Calculated properties

CaY6Se8 (Fm-3m), neutral B interstitial, 60-atom cell, from the pure elements by MACE-MPA-0 (machine-learned potential) → E<sub>form</sub> 2.55 eV
Ag6InAl (R-3), (11-20) surface, 7.6 Å film by SOGGA (remark: doubtful: it includes the strain energy of another functional's geometry) → specific surface energy 1.07 J/m^2
monoclinic NiNb<sub>2</sub>S<sub>6</sub> (No. 12), neutral point defect Nb<sub>i</sub>, cell size N<sub>atoms</sub> = 27 by r²SCAN → electronic density of states near the Fermi level (within about 0.4 eV) 0.287 states/eV per atom
monoclinic InNbO<sub>4</sub>, point defect Pb<sub>Nb</sub>, substitution level 1/4 by HSE (remark: doubtful: it includes the strain energy of another functional's geometry) → substitutional energy 10.18 eV
orthorhombic CoIn<sub>2</sub> (No. 70), (100) surface plane, 6.4 Å slab by GGA-PBEsol → specific surface energy 1.11 J/m^2
SrRh2B2N (I4/mmm), K substituting for Sr, 1 in 5 by AM05 → electronic density of states near the Fermi level (within about 0.4 eV) 0.362 states/eV per atom
tetragonal Cs<sub>2</sub>NaFeCl<sub>6</sub> (No. 139), point defect Se<sub>Cl</sub>, substitution level 1/18 by r²SCAN → theoretical maximum bandgap in the neighbourhood of the Fermi energy 0.423 eV, theoretical occupied-unoccupied gap 0.423 eV [expt.: Cs2NaFeCl6 (Fm-3m): optical gap 2.48 eV (at 90 K, by optical absorption, on a single crystal)]
monoclinic SrAgSbSe<sub>3</sub> (No. 11) by r²SCAN → average volume per atom 26.8 Å³/atom
tetragonal Pd<sub>14</sub>AuBi (No. 123) by AM05 → electronic density of states near the Fermi level (within about 0.4 eV) 1.411 states/eV per atom
Al2Ge2O7 (C2/c), (001) surface, 4.6 Å film by r²SCAN → mean distance to the closest neighbouring atom 1.690 Å, distance between the top and bottom atomic planes of the slab 3.501 Å, min. internuclear distance 1.665 Å
monoclinic InAl<sub>3</sub>P<sub>3</sub>Sb (No. 6) by MACE-MPA-0+D3(BJ) (machine-learned potential) → shear modulus (VRH average) 33.04 GPa, Young's modulus (Voigt–Reuss–Hill average) 87.46 GPa, highest Gamma-point phonon wavenumber of the calculated cell 432.4 cm^-1, ν (Hill average) 0.323, theoretical Vickers hardness (H<sub>v</sub>, empirical model) 4.990 GPa, longitudinal sound speed in the polycrystalline material 5.890 km s⁻¹
monoclinic CdZn<sub>5</sub>SSe<sub>5</sub> (No. 8), neutral point defect Vac<sub>Zn</sub> (site 5 of 5), 36 atoms per supercell, pure elements as reference by SevenNet-0 (machine-learned potential) → E<sub>form</sub> 2.43 eV